Task: estimate the r²SCAN+D3(BJ) result for Sb₂S₂Se (space group #160).
Answer: c13 19.02 GPa, c33 39.10 GPa, c44 18.21 GPa and VRH Poisson's ratio 0.244

Task: estimate the PBEsol result for NiAs-type titanium monoselenide (at 3 GPa).
Answer: mean atomic volume 16.1 A^3/atom
Experiment gives TiSe (P63/mmc) at ambient pressure a volume of 17.06 Å³/atom (diffraction).

Q: What does HSE06+D3(BJ) give for C₁₂H₁₂S₄ (space group #14) (at 6 GPa)?
A: The computed smallest valence-to-conduction band gap at the same k-point is 1.752 eV and the hole conductivity effective mass (directional harmonic mean) is 0.562 m_0.

Task: estimate the r2SCAN result for Hf₂Zr₃N₄ (space group #164) (-1.5% biaxial strain in the (0001) plane).
Answer: lattice constant a 3.172 angstrom, c-axis length 13.36 angstrom, mass density 9.799 g/cm³, average nearest-neighbor distance ⟨dNN⟩ 2.252 angstrom, minimum distance from Hf to its nearest neighbors 2.215 angstrom and longest Hf bond length in the first coordination shell 2.232 angstrom

Q: What does optB88-vdW give for Lu₂Zn₃Si (space group #69)?
A: The computed electronic band gap is 0.00 eV.

Q: What does mBEEF give for Sc₄NiPt₃Cu₄Sn₄ (space group #215) (+3% biaxial strain in the (001) plane)?
A: The mean density of states in a window of roughly ±0.4 eV centred on EF is 0.330 states/eV per atom.

Task: estimate the r²SCAN+D3(BJ) result for Sc2S3 (space group Fddd) (-1.2% biaxial strain in the (001) plane).
Answer: computed smallest valence-to-conduction band gap at the same k-point 1.208 eV
Measurements on unstrained Sc2S3 (Fddd) find a band gap of 2.8 eV.

Q: What does LAK give for TiTa3Si2C6 (space group P3m1)?
A: The computed electronic band gap is 0.00 eV.